Computed values

When hexagonal WC (P-6m2) (-1.5% biaxial strain in the (0001) plane) is calculated with DFT-PBEsol (remark: without LO-TO splitting), the highest-frequency Γ mode without LO–TO splitting is 639 cm⁻¹.
When As1 Cl3 I3 Sb1 (P3) is calculated with PBE+D3(BJ) (remark: without LO-TO splitting), the highest-frequency Γ mode without LO–TO splitting is 272 cm⁻¹.
Measurements on PbSe (Fm-3m) find a zone-centre TO phonon of 44 cm⁻¹ (300 K). When rock-salt PbSe (Fm-3m) is calculated with DFT-PBEsol (remark: without LO-TO splitting), the highest-frequency Γ mode without LO–TO splitting is 56 cm⁻¹.
We ran PET-OMat-S (machine-learned potential) on MoOS (F-43m) (+5.4% shear strain between [001] and [110]) (remark: without LO-TO splitting) and found that its highest-frequency Γ mode without LO–TO splitting is 395 cm⁻¹.
We ran PET-OMAD-S (machine-learned potential) on C4 Si1 Sn3 (P4̄3m) (remark: without LO-TO splitting) and found that its highest-frequency Γ mode without LO–TO splitting is 668 cm⁻¹.
We ran GFN1-xTB (tight binding) on C2 Ge2 Si3 Sn1 (Cmm2) (remark: without LO-TO splitting) and found that its highest-frequency Γ mode without LO–TO splitting is 750 cm⁻¹.
When SnGeO4 (Cmmm) (+1% biaxial strain in the (001) plane) is calculated with TPSS (remark: without LO-TO splitting), the highest-frequency Γ mode without LO–TO splitting is 762 cm⁻¹.
We ran PET-OMat-S (machine-learned potential) on C1 Cr1 Ta1 Ti1 (P3̄m1) (remark: without LO-TO splitting) and found that its highest-frequency Γ mode without LO–TO splitting is 651 cm⁻¹.
When chalcopyrite CdSiAs2 (I-42d) (+4.5% biaxial strain in the (001) plane) is calculated with PBE+D3(BJ) (remark: without LO-TO splitting), the highest-frequency Γ mode without LO–TO splitting is 378 cm⁻¹.
Measurements on unstrained CoSi (P213) find a highest zone-centre phonon of 420 cm⁻¹ (single crystal, infrared reflectivity). We ran DFT-PBEsol on B20 cobalt monosilicide (P2₁3) (-4.5% biaxial strain in the (001) plane, other dimensions held) (remark: without LO-TO splitting) and found that its highest-frequency Γ mode without LO–TO splitting is 527 cm⁻¹.
Measurements on unstrained SiC (3C (zinc blende), F-43m) find a highest zone-centre phonon of 797.5 cm⁻¹ (292 K, FTIR reflectance). We ran DFT-PBEsol on wurtzite silicon carbide (-1.5% uniaxial strain along [11-20], other dimensions held) (remark: without LO-TO splitting) and found that its highest-frequency Γ mode without LO–TO splitting is 835 cm⁻¹.
In experiments on unstrained HfO2 (monoclinic, P21/c), the highest zone-centre phonon is 774 cm⁻¹ (highest Raman-active mode, Raman spectroscopy). When rutile HfO2 (P42/mnm) (+2.4% uniaxial strain along [100]) is calculated with DFT-PBEsol (remark: without LO-TO splitting), the highest-frequency Γ mode without LO–TO splitting is 790 cm⁻¹.
We ran PET-OMAD-S (machine-learned potential) on Cu2 Nb3 S6 Te1 (Amm2) (remark: without LO-TO splitting) and found that its highest-frequency Γ mode without LO–TO splitting is 454 cm⁻¹.
When fluorite-type PtAl2 (Fm-3m) (+2% biaxial strain in the (001) plane) is calculated with DFT-PBE (remark: without LO-TO splitting), the highest-frequency Γ mode without LO–TO splitting is 303 cm⁻¹.
We ran MACE-MPA-0+D3(BJ) (machine-learned potential) on C2 In1 Nb1 (P6₃mc) (remark: without LO-TO splitting) and found that its highest-frequency Γ mode without LO–TO splitting is 504 cm⁻¹.
When Ga1 N4 Sc1 Y2 (R3̄m) is calculated with DFT-r2SCAN (remark: without LO-TO splitting), the highest-frequency Γ mode without LO–TO splitting is 620 cm⁻¹.
When Mg1 Pb1 (Pmma) is calculated with DFT-PBEsol (remark: without LO-TO splitting), the highest-frequency Γ mode without LO–TO splitting is 168 cm⁻¹.
We ran PET-OMat-S (machine-learned potential) on Ge2 Li1 Na1 (C2/c) (remark: without LO-TO splitting) and found that its highest-frequency Γ mode without LO–TO splitting is 316 cm⁻¹.
When HgMg2SeTe2 (P3m1) (+1.2% biaxial strain in the (0001) plane) is calculated with PBE+D3(BJ) (remark: without LO-TO splitting), the highest-frequency Γ mode without LO–TO splitting is 299 cm⁻¹.
We ran DFT-PBEsol on C2 Si1 Ta1 (P6₃mc) (remark: without LO-TO splitting) and found that its highest-frequency Γ mode without LO–TO splitting is 732 cm⁻¹.
When Ag1 As1 Sr1 (P6₃/mmc) (+2.4% uniaxial strain along [1-100]) is calculated with PBE+D3(BJ) (remark: doubtful: differences from other cells or methods may come from unequal k-meshes, smearings or other settings; without LO-TO splitting), the highest-frequency Γ mode without LO–TO splitting is 178 cm⁻¹.
When Ba1 O6 Sr1 Zr2 (Pmm2) is calculated with SevenNet-l3i5 (machine-learned potential) (remark: without LO-TO splitting), the highest-frequency Γ mode without LO–TO splitting is 720 cm⁻¹.
We ran DFT-PBEsol on Al1 Hf1 (P4/mmm) (remark: without LO-TO splitting) and found that its highest-frequency Γ mode without LO–TO splitting is 278 cm⁻¹.
Experimentally, unstrained In2S3 (beta, I41/amd) has a highest zone-centre phonon of 368 cm⁻¹ (300 K, Raman). We ran r²SCAN+rVV10 on indium sulfide (In₂S₃) (R3̄m) (+1.5% biaxial strain in the (0001) plane, other dimensions held) (remark: without LO-TO splitting) and found that its highest-frequency Γ mode without LO–TO splitting is 286 cm⁻¹.